Compound	Symmetry	System	experiment	Theory	Remark	Result
B11 AuTi	-	-	AuTi (Pm-3m): volume 17.23 Å³/atom (diffraction)	PET-OMATPES (a learned potential that was trained on r2SCAN), at its own relaxed structure and not DFT's	-	atomic volume 17 Å3/atom
andradite (Fe2Ca3Si3O12)	-	-	-	rVV10	in its own antiferromagnetic order	net magnetic moment μ 0.0 μ_B/atom
Bi2ZnB2O7	Pba2	on the r2SCAN structure	-	G₀W₀@r2SCAN	-	computed Eg (direct) 4.53 eV
face-centered cubic gold	-	-	a = 4.078 Å (fcc, 298 K)	optB88-vdW	-	a-axis lattice constant 4.160 Å
Au3Tm	Pmmn, orthorhombic	-	a = 5.068, b = 6.03, c = 4.93 Å (diffraction, on the paper's own axes)	MS2	-	a-axis lattice constant 4.924 Å; unit-cell parameter b 5.941 Å; cell length c 5.065 Å
cubic aluminium antimonide	-	-	band gap 1.6 eV (zincblende, 0 K)	r2SCANh	-	computed band-gap energy 1.9 eV
ZnCs2Ge3Te8	P2_12_12_1, orthorhombic	-	band gap 1.07 eV (orthorhombic)	BEEF-vdW	-	computed band-gap energy 0.5 eV
skutterudite cobalt triarsenide	-	structure from r2SCAN relaxation	band gap 0.18 eV (polycrystal, approximate, thermal activation, hot-pressed, Hall coefficient vs temperature)	HISS	-	computed band-gap energy 0.7 eV
Cu3Au-type Pt3Cr	-	-	-	optB86b-vdW	-	formation energy -0.2 eV atom⁻¹
uranium tetraboride	P4/mbm, tetragonal	-	-	r2SCAN0	in its own antiferromagnetic order	net magnetic moment μ 0.0 μ_B/atom
alpha-nickel monosulfide	P6_3/mmc, hexagonal	-	band gap 0.15 eV (hexagonal NiAs-type, low-temperature phase, single crystal, optical reflectivity)	r2SCAN0	-	computed band-gap energy 3.7 eV
GaZrPd2	Fm-3m, cubic	-	a = 6.375 Å (polycrystal, powder XRD)	DFT (PBE)	-	a-axis lattice constant 6.458 Å
fluorite-type lanthanum dihydride	-	-	formation enthalpy -190 kJ/mol	B3LYP	-	formation energy -0.7 eV atom⁻¹
silver tungsten oxide	Pnn2, orthorhombic	-	Ag2WO4 (phase not stated): formation enthalpy -221.2 kcal/mol (298 K)	PBE+D3	-	formation energy -1.2 eV atom⁻¹
rock-salt TiC	Fm-3m	-	a = 4.328 Å (X-ray diffraction)	rev-vdW-DF2	-	a-axis lattice constant 4.317 Å
MnP-type nickel monosilicide	Pnma, orthorhombic	-	formation enthalpy -20.6 kcal/mol (298 K)	r2SCAN+rVV10	-	formation energy -0.5 eV atom⁻¹
B1 niobium(IV) carbide	-	-	-	revPBE+D3	the same as its TO mode, since it is a metal in this method	zone-center LO phonon frequency 556 cm^-1
strontium dihydroxide	Pnma, orthorhombic	-	-	revTPSS	-	a-axis lattice constant 9.882 Å; unit-cell parameter b 3.940 Å; cell length c 6.057 Å
orthorhombic Ag8GeS6	-	-	a = 15.147, b = 7.469, c = 10.584 Å (powder X-ray diffraction, on the paper's own axes)	revPBE	it relaxed far from the starting structure	a-axis lattice constant 15.448 Å; unit-cell parameter b 7.774 Å; cell length c 10.947 Å
Ba4Ge3S9Cl2	P6_3, hexagonal	-	band gap 2.91 eV (hexagonal)	HSE06 hybrid DFT	-	computed Eg (direct) 3.91 eV
SnTl2S3	C2/m, monoclinic	lattice parameters and atomic positions from r2SCAN+rVV10	band gap 1.44 eV (monoclinic)	G₀W₀@HSE06	-	computed Eg (direct) 2.02 eV
wolframite-type MgWO4	P2/c	-	volume 10.98 Å³/atom (diffraction)	rVV10	-	atomic volume 11 Å3/atom
rock-salt rubidium fluoride	Fm-3m, cubic	structure from r2SCAN relaxation	refractive index 1.396 (cubic, at 589 nm)	HSE06 hybrid DFT	on the structure from r²SCAN, of the electrons alone, at long wavelengths	refr. index 1.41; refractive index anisotropy (Δn) 0.000
nickel sulphate	Cmcm, orthorhombic	-	ordered moment 2.1 μB (orthorhombic, for Ni, 4.2 K)	AM05	-	local spin moment on Ni 1.54 μ_B
perovskite gadolinium manganite	-	-	Debye temperature 474 K (calorimetric, approximate, from low-temperature specific heat)	r2SCAN meta-GGA	-	longitudinal wave velocity vl 5.91 km s⁻¹; transverse sound speed cT 3.12 km s⁻¹; Debye temperature TD 457 K
diiron arsenide	P4/nmm, tetragonal	-	-	DFT-LDA	-	C33 390 GPa; C44 29.8 GPa; C66 88.0 GPa
c-indium sesquioxide	-	-	formation enthalpy -925.79 kJ/mol, or -1.919 eV/atom (cubic, 298.15 K)	rev-vdW-DF2	-	formation energy -1.7 eV atom⁻¹
Cu3Au-type Rh3Hf	-	-	Debye temperature 400 K (calorimetric, annealed 3 h at 1700 C)	BLYP	-	longitudinal wave velocity vl 5.05 km s⁻¹; transverse sound speed cT 2.76 km s⁻¹; Debye temperature TD 360 K
rhombohedral antimony(III) iodide	R-3, rhombohedral	lattice parameters and atomic positions from r2SCAN+rVV10	band gap 2.2 eV	CAM-B3LYP	-	computed band-gap energy 5.0 eV
L12 Pt3Fe	Pm-3m, cubic	-	a = 3.88 Å (L1_2)	revTPSS	-	a-axis lattice constant 3.856 Å
USi2	I41/amd	-	volume 18.14 Å³/atom (diffraction)	r2SCAN+D4	-	atomic volume 18 Å3/atom
perovskite KCoF3	Pm-3m	-	-	revPBE+D3	-	computed band-gap energy 0.8 eV